Calculated properties

When ordered Hg₀.₂₅Mg₀.₇₅Se (P4̄3m, no. 215) is calculated with DFT-HSE06, the cell volume per atom is 27.1 Å³/atom. When Li₃TaO₄ (lithium orthotantalate) (C2/m, no. 12) ((001) in-plane biaxial strain of -1%) is calculated with DFT-r2SCAN, the cell volume per atom is 9.2 Å³/atom. In the lab, unstrained Li3TaO4 (C2/c) shows a volume of 9.43 Å³/atom (293 K, diffraction). When LaAgCdSb₂ (P3m1, no. 156) is calculated with SCAN+rVV10, the cell volume per atom is 27.8 Å³/atom. We ran DFT-PBEsol on Ni₂B (dinickel boride) (I4/mcm, no. 140) ((001) in-plane biaxial strain of -1%) and found that its cell volume per atom is 8.4 Å³/atom. Experiment gives unstrained Ni2B (I4/mcm) a volume of 8.82 Å³/atom (diffraction). We ran HSE12s on SnGeSi (Imm2, no. 44) and found that its cell volume per atom is 25.5 Å³/atom. When Ba3Sr3O2S4 (Cm) is calculated with DFT-HSE06, the cell volume per atom is 26.4 Å³/atom. When SrNbNO₂ (I4cm, no. 108) (uniaxial strain ∥ [110]: +1%) is calculated with DFT-HSE06, the cell volume per atom is 13.4 Å³/atom. When InBiS₂ (C2/m, no. 12) (P = 2 GPa) is calculated with DFT-HSE06, the cell volume per atom is 24.9 Å³/atom. We ran rVV10 on VSTe (P-6m2) and found that its cell volume per atom is 21.6 Å³/atom. When ordered BeS₀.₂Te₀.₈ (Imm2, no. 44) is calculated with SCAN+rVV10, the cell volume per atom is 20.6 Å³/atom. When Ti4PAsBiSb (P2/m) (-1.5% biaxial strain in the (001) plane) is calculated with DFT-HSE06, the cell volume per atom is 18.5 Å³/atom. We ran r²SCAN+D3(BJ) on NbVS₅ (P2₁/m, no. 11) and found that its cell volume per atom is 21.7 Å³/atom. We ran DFT-r2SCAN on VCu₄ (C2/m, no. 12) (remark: not the ground state) and found that its cell volume per atom is 12.1 Å³/atom. When CaPt₃Cu₂ (P6/mmm, no. 191) is calculated with AM05, the cell volume per atom is 16.6 Å³/atom. We ran PET-OMAD-S (machine-learned potential) on CuPt₃Cd₈ (Pm3̄m, no. 221) and found that its cell volume per atom is 20.8 Å³/atom. When Ni2Ge (P63/mmc) (+0.5% biaxial strain in the (11-20) plane) is calculated with DFT-PBEsol, the cell volume per atom is 11.5 Å³/atom. When L10 VPt ((001) in-plane biaxial strain of -2%) is calculated with DFT-PBEsol, the cell volume per atom is 13.4 Å³/atom. In the lab, unstrained VPt (P4/mmm) shows a volume of 14.08 Å³/atom (diffraction). We ran SevenNet-0 (machine-learned potential) on Sr₂Sc₂O₅ (C2/m, no. 12) (P = 5 GPa) and found that its cell volume per atom is 13.8 Å³/atom. We ran r²SCAN+D3(BJ) on MgPt3O8 (R-3m) and found that its cell volume per atom is 11.7 Å³/atom. When YPd₇ (Fm3̄m, no. 225) is calculated with DFT (LDA), the cell volume per atom is 15.2 Å³/atom. We ran DFT-HSE06 on ordered Mg₀.₅Zn₀.₅Se (R3̄m, no. 166) and found that its cell volume per atom is 19.7 Å³/atom. When Ga₄Te₃SSe₂ (Cm, no. 8) is calculated with DFT-PBEsol, the cell volume per atom is 31.1 Å³/atom. We ran mBEEF on HfNb₂C₂ (C2/m, no. 12) and found that its cell volume per atom is 13.6 Å³/atom. We ran PET-MAD-S 1.6 (machine-learned potential) on KTe (dipotassium ditelluride) (Pbam, no. 55) and found that its cell volume per atom is 35.7 Å³/atom. As measured, KTe (P63/mmc) has a volume of 42.70 Å³/atom (diffraction). We ran DFT-r2SCAN on CdCl₂ (cadmium chloride) (P4₂/mnm, no. 136) and found that its cell volume per atom is 25.5 Å³/atom. In the lab, CdCl2 (R-3m) shows a volume of 24.94 Å³/atom (diffraction). We ran vdW-DF on BaMg₂AgAu (I4mm, no. 107) and found that its cell volume per atom is 27.6 Å³/atom. When BiAsSe₃ (R3m, no. 160) (P = 1 GPa) is calculated with HSE06+D3(BJ), the cell volume per atom is 23.8 Å³/atom. We ran DFT-r2SCAN on CrRh₂Sn (I4/mmm, no. 139) (uniaxial strain ∥ [110]: +2%) and found that its cell volume per atom is 15.3 Å³/atom. When TiMoRu₃Ir₃ (P4mm, no. 99) is calculated with mBEEF, the cell volume per atom is 13.8 Å³/atom. When Ba2ZrPdO6 (Fm-3m) is calculated with DFT-HSE06, the cell volume per atom is 13.5 Å³/atom. When LaCuS₂ (Pmma, no. 51) is calculated with MACE-MPA-0 (machine-learned potential), the cell volume per atom is 25.1 Å³/atom. When LaCuS2 (P21/c) is measured, the volume is 20.86 Å³/atom (diffraction). We ran DFT-r2SCAN on Zn₆SSe₂Te₃ (P3m1, no. 156) and found that its cell volume per atom is 25.1 Å³/atom.